vdW-DF-C09 run on MoVC (space group P3m1) finished: formation enthalpy = -0.40 eV per atom
PBE+D3(BJ) run on CdCl₂ (space group R3̄m) finished: cell parameter a = 3.856 angstrom, c-axis length = 17.57 angstrom, density = 4.034 g cm⁻³, mean distance to the closest neighbouring atom = 2.652 angstrom [measured: a = 3.854 Å (CdCl2 type), density = 4.047 g/cm³ (hexagonal, 298 K)]
PET-OMAD-S (machine-learned potential) run on Cu₂CdGeTe₄ (space group I4̄) finished: formation enthalpy = -0.11 eV per atom
PBE+D3(BJ) run on ordered AlTe₀.₂₅Se₀.₅S₀.₂₅ (space group P3m1) finished: electron effective mass = 0.45 m_e
r2SCAN run on BaZnF₄ (space group Cmc2₁) finished: atomic volume = 14.8 Å³/atom [measured: volume = 14.81 Å³/atom (100 K, diffraction)]
vdW-DF-cx run on SrPbTi₂O₆ (space group P4/mmm) (remark: doubtful) finished: electron effective mass = 0.61 m_e
HSE06@PBE run on MgS2 (space group R-3m), +4.5% shear strain between [0001] and [1-100] finished: calculated VBM–CBM gap = 2.07 eV
PBEsol run on Mn2SSe (space group P3m1) (remark: doubtful) finished: formation enthalpy = -0.26 eV per atom
PBE run on ordered Ge₁.₅Si₁.₅N₄ (space group C2), -1% (100) biaxial strain finished: electron effective mass = 0.41 m_e
HSE03 run on MoSeTe (space group P6̄m2), -1.2% (0001) biaxial strain finished: calculated minimum direct energy gap = 0.933 eV
PBEsol run on WSi₃O₈ (space group C2) finished: atomic volume = 16.4 Å³/atom
PBE+D3(BJ)-ATM run on Au₃NbSe₄ (space group P4̄3m) finished: elastic stiffness coefficient c44 = 12.79 GPa
optB88-vdW run on Mn₂Ni₄CdSi (space group R3̄m) finished: DOS near E_F (about ±0.2 eV) = 0.634 states/eV per atom, spin polarisation near the Fermi level = -17.57 %, highest spin moment of any atom = 3.259 μ_B
PBEsol run on NaCuTiN₂ (space group P4̄m2) finished: lowest zone-center optical phonon frequency (negative if imaginary) = 105.4 cm⁻¹, mean high-frequency relative permittivity = 7.684, directionally averaged long-wavelength refractive index = 2.772
PET-MAD-S 1.6 (machine-learned potential) run on PtGe4 (space group Ccce) finished: atomic volume = 17.8 Å³/atom
PBE run on ordered ZrGe₀.₅Si₀.₅O₄ (space group I4̄), +3% (110) biaxial strain finished: c-axis length = 10.98 angstrom, density = 5.258 g cm⁻³, mean distance to the closest neighbouring atom = 1.803 angstrom, shortest center-to-vertex distance in the Si coordination polyhedron = 1.673 angstrom, largest Si–ligand distance in the first coordination shell = 1.695 angstrom, ε_⊥ (normal to the (110) plane) = -2.138 %
PBEsol run on Sr₃CoFe₂O₆ (space group P4/mmm) finished: formation enthalpy = -1.98 eV per atom
PBE0+D3(BJ)-ATM run on Na₃CuI₄ (space group R3̄m) finished: calculated VBM–CBM gap = 4.02 eV
PBEsol run on NaLaAg₂Zn₂ (space group Cm), -1.6% [010] uniaxial strain finished: DOS near E_F (about ±0.2 eV) = 0.640 states/eV per atom, energy relative to the unstrained structure = 1.241 meV/atom, applied uniaxial stress (σ > 0 for tension) = -0.954 GPa
CHGNet 0.3.0 (machine-learned potential) run on NiAs-type NbS (space group P63/mmc), +1% biaxial strain in the (0001) plane finished: lowest zone-center optical phonon frequency (negative if imaginary) = -91.75 cm⁻¹
vdW-DF2 run on NaAgNb2O6 (space group R3) (remark: doubtful) finished: harmonic mean of the directional hole effective masses = 2.038 m_e
vdW-DF-cx run on Mg3Sb2As2P2 (space group Cmm2), +0.5% uniaxial strain along [010] finished: DOS near E_F (about ±0.2 eV) = 0.232 states/eV per atom
PBE run on Zr₂HfO₆ (space group P3̄m1), pressurized to 2.5 GPa finished: cell parameter a = 3.601 angstrom, c-axis length = 8.821 angstrom, density = 7.661 g cm⁻³, mean distance to the closest neighbouring atom = 2.201 angstrom, shortest center-to-vertex distance in the O coordination polyhedron = 2.195 angstrom, largest O–ligand distance in the first coordination shell = 2.212 angstrom
r2SCAN+rVV10 run on ScGa2AlO6 (space group R3) finished: calculated minimum direct energy gap = 4.424 eV
PBE run on HfSiC₂ (space group P6₃mc) finished: electron effective mass = 0.33 m_e
SevenNet-0 (machine-learned potential) run on ordered In₀.₅Ga₀.₅S₀.₅Se₀.₅, two-dimensional structure, -0.75% in-plane biaxial strain finished: lowest zone-center optical phonon frequency (negative if imaginary) = 33.86 cm⁻¹
PBEsol run on Sc₂BiAlO₆ (space group P6̄m2) finished: atomic volume = 12.8 Å³/atom
MACE-MPA-0 (machine-learned potential) run on ordered Sn₀.₅Si₀.₅Se₂ (space group C2) finished: lowest zone-center optical phonon frequency (negative if imaginary) = -34.06 cm⁻¹
PBE run on ordered GaP₀.₈As₀.₂ (space group Imm2), in the Al₅P₄As lattice finished: B_0 = 74 GPa
PBE run on Mg₂TiSiO₆ (space group R3), pressurized to 3 GPa finished: lowest zone-center optical phonon frequency (negative if imaginary) = 238.3 cm⁻¹, mean high-frequency relative permittivity = 4.043, directionally averaged long-wavelength refractive index = 2.011, birefringence n_∥ − n_⊥ relative to the optic axis = -0.197
PBE run on Ag₂AuSn (space group Pm), in the Ag₂CuSn lattice finished: DOS near E_F (about ±0.2 eV) = 0.282 states/eV per atom
r2SCAN run on ZrW (space group Cmmm), on the lattice of ZrTa finished: DOS near E_F (about ±0.2 eV) = 1.318 states/eV per atom, Fermi-surface average of v_F = 4.677 10⁵ m/s, Hill shear modulus = 39.56 GPa, E_Hill = 107.3 GPa, ν_VRH = 0.357, longitudinal acoustic velocity (polycrystalline average) = 3.955 km s⁻¹